Computed values

crystal  space group  method  ΔEf [eV atom⁻¹]  measured
trigonal VTaCs₂Br₆  P-3m1  r2SCAN+U  -1.35  -
Ba2LaTaO6  I4/m  r2SCAN  -3.37  -
tetragonal InGdCs₂Se₄  I-42m  r2SCAN+rVV10  -1.46  -
CsSnBr3  Im-3  r2SCAN+rVV10  -1.35  -
HfSiO4  I41/amd  r2SCAN  -3.45  formation enthalpy -2050 kJ/mol (powder, 298 K, drop solution calorimetry)
hexagonal Zn₃LaAs₃  P6₃/mmc  PBE  -0.58  -
monoclinic Bi₇Cd₇La₂  Cm  r2SCAN  -0.29  -
orthorhombic GaCsTe₂  Immm  r2SCAN  -0.86  -
orthorhombic In₄Pt₂Y₃La₂  Pbam  r2SCAN  -0.93  -
Li3ScO2(N3)2  C2/m  r2SCAN  -1.18  -
cubic SnBa₃CsCl₃  Pm-3m  HSEsol  -1.80  -
UPS  P4/nmm  r2SCAN  -1.48  -
tetragonal Yb₂Ca₂Sb₂O  I4/mmm  r2SCAN+rVV10  -1.87  -
orthorhombic Os₂NaO₂Br₆  Immm  rev-vdW-DF2  -0.70  -
orthorhombic CoReW₂  Cmcm  r2SCAN  0.15  -
tetragonal HgMg₂Ce  P4/nmm  r2SCAN  -0.31  -
tetragonal BaCsPoF  P4/nmm  r2SCAN  -2.27  -
LiZnAlAs2  Fdd2  r2SCANh  -0.61  -
olivine-type Mn₂SiSe₄  -  r2SCAN+rVV10  -0.75  -
YPt2In  P63/mmc  r2SCAN  -1.07  -
trigonal ferric arsenate  P3₁21  r2SCAN+U  -1.52  FeAsO4 (P21/c): formation enthalpy -899 kJ/mol (298.15 K, calorimetry)
tetragonal Ag₃Sb  I4/mmm  PBEsol  0.05  Ag3Sb (Pmm2): formation enthalpy 0.841 kJ/mol (298.15 K, solid-state galvanic cell)
monoclinic AuAgI₂  C2/m  r2SCAN+rVV10  -0.10  -
orthorhombic RuTh₂Si₃  Imm2  r2SCAN  -0.81  -
orthorhombic chlorine pentafluoride  Cmc2₁  r2SCAN+rVV10  -0.72  -
tetragonal thoria  P4/nmm  HSE06  -3.80  ThO2 (fluorite, Fm-3m): formation enthalpy -1226.4 kJ/mol, or -4.2369 eV/atom (298 K, combustion calorimetry)
monoclinic germanium(IV) chloride  P2₁/c  HSEsol  -1.03  -
rhombohedral PbNa  R-3m  r2SCAN  -0.23  PbNa (I41/acd): formation enthalpy -11 kcal/mol (298 K)
YMnGa  P4/nmm  r2SCAN  -0.52  -
cubic Cs₃OI  Pm-3m  r2SCAN+rVV10  -1.43  -
orthorhombic PtRh₃Ba₂P₄  C222  r2SCAN  -1.02  -
tetragonal InEuN  P4/nmm  r2SCAN  -0.78  -